DFT results

1. ZnAu₂PdY₄ (R-3m), uniaxially strained by -1% along [11-20]: GGA-PBEsol volume 21.8 A^3/atom
2. C₄N₅S₃ (P-1), uniaxially strained by -1% along [010]: HSE06+D3(BJ) calculated electronic band gap 0.00 eV
3. Mo₃ReSSe₇ (P3m1): rVV10 volume 20.9 A^3/atom
4. ZrPtSe₃Te (Pm), uniaxially strained by +0.75% along [001]: r2SCAN+rVV10 DOS within ~0.2 eV of EF 0.128 states/eV per atom, strain-induced change in total energy 0.335 meV/atom, uniaxial tensile stress (negative in compression) 0.599 GPa
5. CuNi₅ (P-6m2): r²SCAN polycrystalline shear wave velocity 2.999 km/s, θD from elastic constants 453.5 K
6. Cu₃FeC₆N₆ (P-31m), -1% (11-20) biaxial strain: GGA-PBEsol volume 16.3 A^3/atom
7. Ba2BiTaO6 (C2/m), -4.5% uniaxial strain along [010]: GLLB-SC conduction-band effective mass 0.58 m0
8. ordered AlAs₀.₇₅Sb₀.₂₅ (I2₁2₁2₁): GGA-PBEsol absorption edge at α = 10 μm⁻¹ 2.298 eV, 589 nm reflectivity 36.72 %, n at 589 nm 4.058, extinction coefficient k at 589 nm 0.263, n at 193 nm 1.003, extinction coefficient k at 193 nm 2.463
9. orthorhombic barium indium oxide, +0.5% (001) biaxial strain: PET-OMat-S (machine-learned potential) volume 17.8 A^3/atom [experimental value: unstrained Ba2In2O5 (Ima2): volume = 16.97 Å³/atom (diffraction)]
10. Cu₃Fe (I4/mmm): LDA DOS within ~0.2 eV of EF 0.902 states/eV per atom, average vF 2.645 10⁵ m/s, DOS spin polarization near EF -69.19 %, maximum site-projected spin moment 2.559 μB
11. Ru₃MnW₂ (P4/mmm): PET-OMat-S (machine-learned potential) (remark: not the ground state) c44 140.3 GPa, νH 0.305, polycrystalline longitudinal sound velocity 4.985 km/s, polycrystalline shear wave velocity 2.639 km/s, θD from elastic constants 362.0 K
12. Zr₂YN₃ (I4/mmm): OFR2 DOS within ~0.2 eV of EF 0.268 states/eV per atom